{"compound": "In2Ga2SSe3", "space_group": "P3m1", "system": "+1.2% biaxial strain in the (0001) plane", "method": "PBE+D3(BJ)", "out-of-plane strain normal to (0001) [%]": -0.724}
{"compound": "Au3Ag2In2Si3", "space_group": "Pm, No. 6", "method": "PBEsol", "E_f [eV atom⁻¹]": 0.08}
{"compound": "ordered CdTe0.75Se0.25", "space_group": "P-43m, No. 215", "system": "lattice parameters set to Hg4Te3Se values", "method": "PBE0", "computed electronic band gap [eV]": 2.03}
{"compound": "hexagonal GaN", "method": "PBEsol", "computed E_g^dir [eV]": 1.669, "expt.": "band gap 3.39 eV (2H, direct)"}
{"compound": "PdGe", "space_group": "P2_13, No. 198", "method": "PBE", "volume [Å^3/atom]": 16.2, "expt.": "PdGe (Pnma): volume 15.75 Å³/atom (diffraction)"}
{"compound": "ordered CuS0.5Te0.5", "space_group": "Cm, No. 8", "method": "PBEsol", "density of states within about 0.4 eV of the Fermi energy [states/eV per atom]": 0.721}
{"compound": "ZrVSiGe", "space_group": "Pmm2, No. 25", "system": "at p = 10 GPa", "method": "PBEsol", "volume [Å^3/atom]": 15.0}
{"compound": "Ba2HfZrTe6", "space_group": "P-3m1, No. 164", "system": "at p = 3 GPa", "method": "RPBE", "density of states within about 0.2 eV of the Fermi energy [states/eV per atom]": 0.383}